| formula | space group | system | experiment | method | remark | calculated band gap [eV] |
|---|---|---|---|---|---|---|
| ordered Mg0.75Hg0.25Se | No. 215 | with the lattice vectors of Mg3HgS4 | - | SCAN0 | - | 3.56 |
| ordered Mg0.75Cd0.25Te0.25S0.75 | No. 160 | uniaxial strain ∥ [11-20]: -1% | - | DFT (PBEsol) | - | 1.58 |
| MgCuP | No. 129 | - | - | DFT (PBEsol) | doubtful: the gap is so narrow that the bands may be crossed or inverted | 0.09 |
| HfZrSnSe6 | P312 | - | - | HSE12s | - | 0.53 |
| BaTiV2O8 | No. 164 | - | - | HSE06 hybrid DFT | - | 3.83 |
| MgTe | F-43m | +2% uniaxial strain along [001], other dimensions held | unstrained MgTe (F-43m): band gap = 3.5 eV (quoted in the Experimental column of Table 1) | LAK | - | 3.08 |
| BaHOAt | No. 12 | - | - | HSE06 hybrid DFT | - | 3.99 |
| HfSSe | No. 11 | - | - | GW (G0W0@r2SCAN) | - | 1.72 |
| Ni8Li3Cu | No. 164 | - | - | HSE06 hybrid DFT | - | 0.00 |
| Ga2AlSb2As | No. 44 | - | - | r2SCAN meta-GGA | - | 0.98 |
| Hf2TiMnAl3 | No. 183 | - | - | r2SCAN+rVV10 | doubtful | 0.00 |
| GeSi5 | No. 156 | (0001) biaxial strain, ε = -1.5% | - | LDA (VWN) | - | 0.32 |
| MgN6 | No. 70 | - | - | HSE06 hybrid DFT | doubtful: it relaxed to a cell whose proportions differ from the given one's by over 8% | 5.66 |
| SnSiGe3O9 | No. 5 | - | - | HISS | - | 5.04 |
| Ti2RhN | No. 166 | - | - | DFT-LDA | - | 0.00 |
| IrRhPt10 | No. 139 | at 1.5 GPa | - | SG4 | - | 0.00 |